crystal, symmetry, experiment, functional, remark, result
LiMnPO4, Pnma, "a = 10.46, b = 6.1, c = 4.744 Å (diffraction, on the paper's own axes)", r²SCAN+D3, D3 may have made this false, a 10.377 Å; b-axis length 6.074 Å; c-axis length 4.699 Å
PbCuAsS3, No. 31, "a = 7.636, b = 8.081, c = 8.747 Å (diffraction, on the paper's own axes)", BEEF-vdW, -, a 7.764 Å; b-axis length 8.311 Å; c-axis length 9.092 Å
YAu2, I4/mmm, "a = 3.691, c = 8.959 Å (MoSi2 type)", BEEF-vdW, -, a 3.778 Å; c-axis length 9.178 Å
CuHg(SeO3)2, No. 14, -, HSEsol, -, a 7.498 Å; b-axis length 10.440 Å; c-axis length 7.404 Å; crystallographic angle β 95.00 degrees
BaZnP2O7, No. 2, -, r²SCANh, -, a 5.302 Å; b-axis length 7.351 Å; c-axis length 7.581 Å; interaxial angle alpha 102.58 degrees; crystallographic angle β 92.50 degrees; lattice angle γ 94.16 degrees
ZnTa2O6, No. 136, -, PBE0, -, a 4.742 Å; c-axis length 9.192 Å
CaAl2Si2O7(OH)2·H2O, No. 63, "a = 5.854, b = 8.797, c = 13.139 Å (diffraction, on the paper's own axes)", r2SCAN meta-GGA, -, a 5.823 Å; b-axis length 8.824 Å; c-axis length 13.136 Å
Sr3Cr2O8, No. 166, "a = 5.562, c = 20.221 Å (diffraction)", DFT (PBEsol), -, a 5.513 Å; c-axis length 20.074 Å
Ba(N3)2, No. 11, "a = 5.448, b = 4.399, c = 9.613 Å (single crystal, single-crystal X-ray diffraction, on the paper's own axes)", RPBE, -, a 5.620 Å; b-axis length 4.508 Å; c-axis length 10.143 Å; crystallographic angle β 98.63 degrees
CdCl2, No. 166, "a = 3.854, c = 17.46 Å (hexagonal)", LAK, -, a 3.929 Å; c-axis length 17.460 Å
half-Heusler MnIrSn, -, a = 6.182 Å (diffraction), HSE06+D3, -, a 6.096 Å
CoSn-type RhPb, -, "a = 5.678, c = 4.428 Å (diffraction)", DFT-LDA, -, a 5.619 Å; c-axis length 4.400 Å
defect chalcopyrite HgIn2Se4, -, "a = 5.764, c = 11.8 Å", r2SCAN meta-GGA, -, a 5.944 Å; c-axis length 11.655 Å
Nb2AlC MAX phase, P63/mmc, "a = 3.107, c = 13.888 Å (X-ray diffraction)", rVV10, -, a 3.132 Å; c-axis length 13.992 Å
pyrite-type OsTe2, -, "a = 6.38 Å (C2 (pyrite type), diffraction)", LAK, -, a 6.525 Å
inverse spinel Fe2TiO4, No. 74, -, BLYP, -, a 5.955 Å; b-axis length 6.076 Å; c-axis length 8.663 Å
BN, F-43m, "a = 3.615 Å (zincblende, 298 K)", revPBE, -, a 3.639 Å
orthorhombic perovskite LaGaO3, -, "a = 5.492 Å (295 K, diffraction, on the paper's own axes)", DFT-LDA, -, a 5.431 Å; b-axis length 7.681 Å; c-axis length 5.458 Å
LiIO3, P63, "a = 5.481, c = 5.171 Å (α, single crystal)", r²SCANh, -, a 5.464 Å; c-axis length 5.122 Å
SrMg3SiN4, I41/a, "a = 11.495, c = 13.512 Å (293 K, diffraction)", DFT (PBE), -, a 11.619 Å; c-axis length 13.639 Å
D023 HfAl3, -, "a = 3.989, c = 17.156 Å (ZrAl3 type)", r²SCAN-L, -, a 3.971 Å; c-axis length 17.040 Å
Ag7AsS6, P213, a = 10.475 Å (diffraction), rVV10, -, a 10.632 Å
Na3Sn2ClF6, No. 167, "a = 5.741, c = 43.503 Å (296 K, X-ray diffraction)", r²SCANh, -, a 5.714 Å; c-axis length 43.000 Å
Co3Al2Si3O12, Ia-3d, a = 11.459 Å (diffraction), r2SCAN meta-GGA, -, a 11.437 Å
YCl3, No. 12, "a = 6.92, b = 11.94, c = 6.44 Å (diffraction, on the paper's own axes)", r²SCAN+D4, -, a 6.889 Å; b-axis length 11.888 Å; c-axis length 6.425 Å; crystallographic angle β 110.66 degrees
iridarsenite (IrAs2), P21/c, "a = 6.055, b = 6.072, c = 6.159 Å (powder, on the paper's own axes)", PBE+D3, -, a 6.066 Å; b-axis length 6.090 Å; c-axis length 6.179 Å; crystallographic angle β 113.16 degrees
rhombohedral Bi2Te3, R-3m, "a = 4.38, c = 30.57 Å", r²SCAN+D3, -, a 4.392 Å; c-axis length 31.475 Å
Zn2PN3, No. 36, "a = 9.378, b = 5.477, c = 4.924 Å (powder X-ray diffraction, on the paper's own axes)", r²SCANh, -, a 9.322 Å; b-axis length 5.441 Å; c-axis length 4.915 Å
Ba4Au3Ge20, Pm-3n, a = 10.799 Å (diffraction), LAK, -, a 11.042 Å
rock salt LaSe, No. 225, a = 6.044 Å (diffraction), rev-vdW-DF2, -, a 6.070 Å
In4Te3, No. 58, "a = 12.749 Å (single crystal, single-crystal X-ray diffraction, on the paper's own axes)", r²SCAN+D4, -, a 12.884 Å; b-axis length 15.871 Å; c-axis length 4.452 Å
ScAu2, I4/mmm, "a = 3.508, c = 8.725 Å (MoSi2 type)", r²SCAN+D4, -, a 3.528 Å; c-axis length 8.734 Å